[r2SCAN+rVV10] BaCoN [P6_3/mmc, hexagonal]: net magnetic moment μ = 0.00 Bohr magnetons per atom
[rev-vdW-DF2] PdRhSe2I2 [C2/m]: ΔHf = -0.29 eV/atom
[r2SCAN] Rb4Cu5O10 [C2/m, monoclinic]: ΔHf = -1.01 eV/atom
[r2SCAN] BaSr2As2 [Pnma]: D_calc = 3.96 g/cc, formation energy ΔEcp relative to the most competing phases = 73 meV/atom, E_coh per atom = 3.55 eV/atom
[HSE06] BaSrIrH5 [P4/nmm]: theoretical band gap Eg = 0.96 eV
[HSE06] Ag2F [P-4m2]: D_calc = 7.85 g/cc, formation energy ΔEcp relative to the most competing phases = 51 meV/atom; vs measured: Ag2F (hexagonal, P-3m1): density = 8.6 g/cm³
[r2SCAN] LaFeGe3 [I4mm]: D_calc = 7.13 g/cc, formation energy ΔEcp relative to the most competing phases = 29 meV/atom, E_coh per atom = 4.49 eV/atom, DOS(EF) = 0.32 per eV per atom
[PBEsol+DMFT at 600 K] VPS3 [R-3, rhombohedral], double counting: following, kelvin: 600: DMFT magnetic-ion character of the band-edge states (lesser of the two edge values, 0 if there is no gap or a broad band defines it) = 57 %
[r2SCAN] Y3Ni2Ge3Si [Cm, monoclinic]: net magnetic moment μ = 0.00 Bohr magnetons per atom
[r2SCAN] CsBaNpZrO6 [P4/nmm, tetragonal]: net magnetic moment μ = 0.00 Bohr magnetons per atom
[r2SCAN] Ni2Si [Pnma]: D_calc = 7.52 g/cc, E_coh per atom = 5.17 eV/atom, DOS(EF) = 0.414 per eV per atom; vs measured: density = 7.2 g/cm³ (290 K)
[r2SCAN] Mg2TcH7 [I4/mmm, tetragonal] (remark: the magnetic order is undecided): net magnetic moment μ = 0.07 Bohr magnetons per atom
[r2SCAN+rVV10] NbS4 [P2/m, monoclinic]: ΔHf = -0.74 eV/atom
[r2SCAN] cubic perovskite BaThO3: average volume per atom = 19.1 Å^3/atom; vs measured: volume = 17.98 Å³/atom (diffraction)
[r2SCAN] CsRbNb2O6 [P-1, triclinic]: average volume per atom = 18.2 Å^3/atom
[G0W0@HSE06] CsBaPoF [P4/nmm, tetragonal], start: HSE06: minimum direct G0W0 band gap (HSE06 starting point) = 2.58 eV, smallest vertical gap relative to the band gap Eg, both from HSE06-based G₀W₀ = 0.00 eV
[r2SCAN] UTi2Ta2N5 [R-3m, rhombohedral]: maximum on-site magnetic moment = 1.73 Bohr magnetons, saturation magnetization = 0.00 T, abs(P(EF)) = 0.0 %, FM stabilisation energy against the most favourable competing order = -10 meV per magnetic atom
[HSE06] Zn2SnSe4 [I-42m, tetragonal]: theoretical minimum direct band gap = 2.06 eV, D_calc = 5.11 g/cc
[r2SCAN] Li3Au2As2 [R-3m, rhombohedral]: average volume per atom = 18.2 Å^3/atom
[r2SCAN] LiSrScF6 [P321, trigonal]: ΔHf = -3.97 eV/atom
[PBEsol, at 300 K with vibrations] Sc2Pt5In4 [P3m1, trigonal]: atomic volume at 300 K with phonon contributions (PBEsol) = 18.66 Å^3/atom
[r2SCAN+U] NaFeMo2O8 [C2/m, monoclinic]: ΔHf = -1.95 eV/atom
[r2SCAN] LuOs2Be3 [P6/mmm, hexagonal]: D_calc = 12.07 g/cc, E_coh per atom = 5.55 eV/atom, DOS(EF) = 0.49 per eV per atom
[PBE0] AlO(OH) [Cm, monoclinic]: average volume per atom = 7.2 Å^3/atom; vs measured: AlO(OH) (Pnma): volume = 7.38 Å³/atom (diffraction)